First-principles data

At the HSE06 level, Cs$_{4}$Au$_{2}$PAs [Amm2, orthorhombic] shows a mass per unit volume of 5.840 g cm⁻³, a mean nearest-neighbour distance of 3.055 Å, a cell parameter a of 6.817 Å, a b lattice parameter of 11.07 Å, a cell length c of 7.776 Å and an average As-site bond length (2 nearest neighbors) of 2.512 Å.
At the HSE06 level, Rb2CaMgSb2 [P21/m] shows a mass per unit volume of 3.519 g cm⁻³ and a mean nearest-neighbour distance of 3.265 Å.
According to r2SCAN, YZrTaO$_{6}$ [P$\bar{3}$1c, trigonal] has a mass per unit volume of 6.358 g cm⁻³, a mean nearest-neighbour distance of 2.041 Å, a cell parameter a of 5.371 Å, a cell length c of 9.555 Å and an average Zr-site bond length (6 nearest neighbors) of 2.098 Å.
At the r2SCAN level, Hf$_{2}$ReRh [P4/mmm, tetragonal] shows a mass per unit volume of 15.61 g cm⁻³, a mean nearest-neighbour distance of 2.807 Å, a cell parameter a of 3.262 Å, a cell length c of 6.461 Å and an average Re-site bond length (8 nearest neighbors) of 2.798 Å.
According to r2SCAN, TiMoCN [P4/mmm] has a mass per unit volume of 7.035 g cm⁻³, a mean nearest-neighbour distance of 2.143 Å, a cell parameter a of 3.058 Å, a cell length c of 4.287 Å and an average Mo-site bond length (6 nearest neighbors) of 2.156 Å.
According to HSE06+D3, Hf$_{2}$PtSe$_{6}$ [R$\bar{3}$, rhombohedral] has a mass per unit volume of 7.710 g cm⁻³, a mean nearest-neighbour distance of 2.565 Å, a cell parameter a of 6.325 Å, a cell length c of 19.13 Å and an average Pt-site bond length (6 nearest neighbors) of 2.540 Å.
At the PBEsol level, Na2AgCuTe2 [P-6m2] shows a mass per unit volume of 5.298 g cm⁻³, a mean nearest-neighbour distance of 2.861 Å, a cell parameter a of 4.546 Å, a cell length c of 8.277 Å and an average Na-site bond length (12 nearest neighbors) of 3.342 Å.
At the r2SCAN level, Ba4O2TeSe [Amm2] shows a mass per unit volume of 5.107 g cm⁻³, a mean nearest-neighbour distance of 2.786 Å, a cell parameter a of 7.534 Å, a b lattice parameter of 4.455 Å, a cell length c of 15.26 Å and an average Ba-site bond length (2 nearest neighbors) of 2.561 Å.
According to PBEsol, CdSn$_{3}$S$_{3}$Te [R3m, rhombohedral] has a mass per unit volume of 4.744 g cm⁻³, a mean nearest-neighbour distance of 2.584 Å, a cell parameter a of 7.783 Å, a cell length c of 13.86 Å and an average Sn-site bond length (4 nearest neighbors) of 2.890 Å.
According to r2SCAN, MnFe$_{3}$B$_{4}$ [Cm, monoclinic] has a mass per unit volume of 6.752 g cm⁻³ and a mean nearest-neighbour distance of 1.968 Å.
According to PBEsol, Pb$_{3}$HgTe$_{4}$ [P1, triclinic] (P1 order with 46% unlike pairs) has a mass per unit volume of 8.459 g cm⁻³, a mean nearest-neighbour distance of 3.005 Å, a cell parameter a of 7.849 Å, a b lattice parameter of 8.947 Å and a cell length c of 9.025 Å.
At the PBEsol level, Rh$_{7}$Ni$_{5}$ [Pmm2, orthorhombic] shows a mass per unit volume of 11.34 g cm⁻³, a mean nearest-neighbour distance of 2.538 Å, a cell parameter a of 2.632 Å, a b lattice parameter of 7.845 Å, a cell length c of 7.188 Å and an average Rh-site bond length (12 nearest neighbors) of 2.611 Å.
At the r2SCAN level, La$_{2}$Co$_{3}$Ga [R$\bar{3}$m, rhombohedral] shows a mass per unit volume of 8.594 g cm⁻³, a mean nearest-neighbour distance of 2.561 Å, a cell parameter a of 5.556 Å, a cell length c of 11.37 Å and an average La-site bond length (16 nearest neighbors) of 3.126 Å.
At the r2SCAN level, ZrCr$_{2}$AlC$_{2}$ [P6$_{3}$/mmc, hexagonal] shows a mass per unit volume of 5.446 g cm⁻³, a mean nearest-neighbour distance of 2.187 Å, a cell parameter a of 3.087 Å, a cell length c of 18.20 Å and an average Zr-site bond length (6 nearest neighbors) of 2.334 Å.
According to PBEsol, Zn2La [Fd-3m] has a mass per unit volume of 7.416 g cm⁻³, a mean nearest-neighbour distance of 2.934 Å, a cell parameter a of 7.846 Å and an average La-site bond length (16 nearest neighbors) of 3.289 Å.
According to r2SCAN, PbSiTeO6 [P-6c2] has a mass per unit volume of 6.479 g cm⁻³, a mean nearest-neighbour distance of 1.901 Å, a cell parameter a of 4.966 Å, a cell length c of 11.01 Å and an average Si-site bond length (6 nearest neighbors) of 1.803 Å.
At the r2SCAN level, RaSr2RhO5 [Immm] shows a mass per unit volume of 6.982 g cm⁻³, a mean nearest-neighbour distance of 2.230 Å, a cell parameter a of 3.856 Å, a b lattice parameter of 6.078 Å, a cell length c of 11.86 Å and an average Ra-site bond length (10 nearest neighbors) of 2.968 Å.
According to r2SCAN, RuCu$_{6}$Pd$_{2}$ [Immm, orthorhombic] has a mass per unit volume of 10.21 g cm⁻³, a mean nearest-neighbour distance of 2.533 Å, a cell parameter a of 2.633 Å, a b lattice parameter of 8.166 Å, a cell length c of 10.52 Å and an average Cu-site bond length (12 nearest neighbors) of 2.599 Å.
According to PBEsol, HgMgTe2 [P3m1] has a mass per unit volume of 5.858 g cm⁻³, a mean nearest-neighbour distance of 2.800 Å, a cell parameter a of 4.590 Å, a cell length c of 7.460 Å and an average Mg-site bond length (4 nearest neighbors) of 2.792 Å.
According to PBEsol, MoPt5 [P4/mmm] has a mass per unit volume of 19.77 g cm⁻³, a mean nearest-neighbour distance of 2.732 Å, a cell parameter a of 2.739 Å, a cell length c of 12.00 Å and an average Mo-site bond length (12 nearest neighbors) of 2.730 Å.
At the r2SCAN level, La$_{2}$YO$_{2}$ [I4/mmm, tetragonal] shows a mass per unit volume of 4.495 g cm⁻³, a mean nearest-neighbour distance of 2.703 Å, a cell parameter a of 4.051 Å, a cell length c of 17.95 Å and an average Y-site bond length (20 nearest neighbors) of 4.517 Å.
According to r2SCAN, Hf$_{2}$Zr$_{6}$ON [Fm$\bar{3}$m, cubic] (+1% uniaxial strain along [110]) has a mass per unit volume of 8.241 g cm⁻³, a mean nearest-neighbour distance of 2.450 Å, a minimum first-shell coordination distance d$_{min}$ of N of 2.248 Å, a distance from N to its farthest first-shell neighbor of 2.267 Å and an average lateral strain of -0.257 %.
At the r2SCAN level, TaNi$_{3}$Ge$_{2}$ [P6$_{3}$/mmc, hexagonal] shows a mass per unit volume of 10.86 g cm⁻³, a mean nearest-neighbour distance of 2.434 Å, a cell parameter a of 4.010 Å, a cell length c of 11.03 Å and an average Ta-site bond length (14 nearest neighbors) of 2.754 Å.
According to r2SCAN, NaSb [P21/c] has a mass per unit volume of 4.042 g cm⁻³, a mean nearest-neighbour distance of 3.046 Å, a cell parameter a of 6.772 Å, a b lattice parameter of 6.339 Å, a cell length c of 12.45 Å and a β angle of the conventional unit cell of 117.1 degrees. As measured, NaSb (P21/c) has a density of 4.03 g/cm³ (X-ray) and a = 6.8, b = 6.34, c = 12.48 Å (experimental cell quoted from Crystal Structures 1, on the paper's own axes).
At the r2SCAN level, VRuIrSi$_{3}$ [Pmm2, orthorhombic] shows a mass per unit volume of 7.771 g cm⁻³, a mean nearest-neighbour distance of 2.445 Å, a cell parameter a of 3.933 Å, a b lattice parameter of 3.993 Å, a cell length c of 5.831 Å and an average Ir-site bond length (8 nearest neighbors) of 2.471 Å.
According to PBEsol, TaCoPt2Al4 [P4/mmm] has a mass per unit volume of 10.77 g cm⁻³, a mean nearest-neighbour distance of 2.663 Å, a cell parameter a of 4.031 Å, a cell length c of 7.004 Å and an average Pt-site bond length (12 nearest neighbors) of 2.720 Å.
According to r2SCAN, InGa$_{5}$AsSb$_{5}$ [P3m1, trigonal] has a mass per unit volume of 5.510 g cm⁻³, a mean nearest-neighbour distance of 2.621 Å, a cell parameter a of 4.337 Å, a cell length c of 21.22 Å and an average Ga-site bond length (4 nearest neighbors) of 2.646 Å.
According to r2SCAN, InAl2BP4 [Imm2] has a mass per unit volume of 3.192 g cm⁻³, a mean nearest-neighbour distance of 2.175 Å, a cell parameter a of 3.891 Å, a b lattice parameter of 12.47 Å, a cell length c of 6.506 Å and an average In-site bond length (5 nearest neighbors) of 2.631 Å.
At the PBEsol level, Li$_{2}$SnI$_{4}$ [P1, triclinic] (P1 order with 62% unlike pairs) shows a mass per unit volume of 4.628 g cm⁻³, a mean nearest-neighbour distance of 2.918 Å, a cell parameter a of 8.222 Å, a b lattice parameter of 8.364 Å and a cell length c of 8.688 Å.
At the PBEsol level, MnCo$_{4}$Ga$_{3}$ [P4/mmm, tetragonal] shows a mass per unit volume of 9.109 g cm⁻³, a mean nearest-neighbour distance of 2.447 Å, a cell parameter a of 2.846 Å, a cell length c of 11.25 Å and an average Mn-site bond length (8 nearest neighbors) of 2.437 Å.
According to r2SCAN, AgSbF$_{6}$ [Fm$\bar{3}$m, cubic] has a mass per unit volume of 3.576 g cm⁻³, a mean nearest-neighbour distance of 1.964 Å and a cell parameter a of 8.610 Å. In experiments on AgSbF6 (KSbF6 type, cubic, Ia-3), the density is 4.75 g/cm³ (pycnometry).
According to r2SCAN+D3(BJ), VSSe [Cm, monoclinic] has a mass per unit volume of 4.763 g cm⁻³, a mean nearest-neighbour distance of 2.392 Å, a cell parameter a of 12.52 Å, a b lattice parameter of 3.248 Å, a cell length c of 9.690 Å and a β angle of the conventional unit cell of 120.7 degrees.